Simulation summary

AM05 gives monoclinic Co1 Mn1 Ni2 Pd2 (space group P2/m, monoclinic) (+1.5% axial strain in the [010] direction) a computed bandgap energy of 0.00 eV.
HSE12 gives monoclinic O3 Pd1 Te1 (space group P2₁/m, monoclinic) (+1% equibiaxial strain in (001)) a computed bandgap energy of 2.66 eV.
rMS-RPBEl predicts that rhombohedral O6 Y2 Zn3 (space group R3m, rhombohedral) has a computed bandgap energy of 1.74 eV.
rVV10 predicts that monoclinic Pt1 Se3 Sn1 Te3 Zr1 (space group Cm, monoclinic) ((100)-plane biaxial strain: +2.4%, cell clamped out of plane) has a computed bandgap energy of 0.00 eV.
DFT (PBEsol) gives trigonal Ba1 Br1 O6 Rh1 (space group P312, trigonal) (lattice parameters set to BaRhO₆I values) (remark: doubtful: two programs disagree under PBEsol) a computed bandgap energy of 0.32 eV.
DFT (r2SCAN) predicts that MgAuB4 (space group P6/mmm) has a computed bandgap energy of 0.00 eV.
rev-vdW-DF2 predicts that orthorhombic selenium dioxide (space group P2₁2₁2₁, orthorhombic) ([100], [001] shear strain component = +2.4%) has a computed bandgap energy of 3.18 eV.
vdW-DF-cx predicts that cubic Cu1 Ti3 (space group Pm3̄m, cubic) has a computed bandgap energy of 0.00 eV.
hybrid DFT (HSE06) gives orthorhombic Ag1 Cu1 Ge1 Hg1 Se4 (space group Ama2, orthorhombic) (+1.2% axial strain in the [100] direction) a computed bandgap energy of 0.00 eV.
hybrid DFT (HSE06) predicts that tetragonal Cr1 Os1 Ta2 (space group P4/mmm, tetragonal) has a computed bandgap energy of 0.00 eV.
r²SCAN+SOC gives trigonal Hf5 Mo4 (space group P3̄m1, trigonal) a computed bandgap energy of 0.00 eV.
HSE03 gives monoclinic cobalt disilicide (space group C2/m, monoclinic) (lattice parameters set to CoGe₂ values) a computed bandgap energy of 0.00 eV.
mBJ gives triclinic Al1 C4 Cs2 Ga1 O12 (space group P1̄, triclinic) (+1% axial strain in the [100] direction) a computed bandgap energy of 6.37 eV.
r²SCAN+rVV10 gives hexagonal tungsten diselenide (space group P6̄m2, hexagonal) (+3% equibiaxial strain in (0001)) a computed bandgap energy of 0.81 eV. As measured, unstrained WSe2 (2H, P63/mmc) has a band gap of 1.3 eV (time-resolved ARPES).
WC predicts that InAl2GaSb3As (space group Pm) (+2% biaxial strain in the (001) plane) has a computed bandgap energy of 0.00 eV.
GW (G0W0@HSE06) predicts that orthorhombic C2 Hg1 N2 S2 (space group Cmce, orthorhombic) has a computed bandgap energy of 3.47 eV.
revPBE0 predicts that monoclinic As2 Be1 (space group C2/c, monoclinic) has a computed bandgap energy of 1.79 eV.
DFT (PBEsol) gives alamosite (lead metasilicate) a computed bandgap energy of 3.10 eV.
HSEsol predicts that orthorhombic Al1 In4 P4 Sb1 (space group Imm2, orthorhombic) has a computed bandgap energy of 0.92 eV.
DFT (PBEsol) gives trigonal Ni1 O6 Pt1 Sr2 (space group P3̄m1, trigonal) a computed bandgap energy of 0.75 eV.
hybrid DFT (HSE06) predicts that tetragonal boron arsenide (space group P4₂/mnm, tetragonal) (lattice parameters set to BP values) has a computed bandgap energy of 0.74 eV. Experiment gives unstrained BAs (cubic (zinc blende), F-43m) a band gap of 1.82 eV (single crystal, 300 K, UV-visible absorption).
r²SCAN+D3(BJ) gives orthorhombic nitrosyl chloride (space group Pnma, orthorhombic) (at 3 GPa) a computed bandgap energy of 1.85 eV.
N12-SX predicts that hexagonal Hf2 N5 V3 (space group P6̄m2, hexagonal) (lattice parameters set to Nb₂V₃N₅ values) has a computed bandgap energy of 0.00 eV.
hybrid DFT (HSE06) gives tetragonal Au1 Ba6 In1 (space group I4/mmm, tetragonal) a computed bandgap energy of 0.00 eV.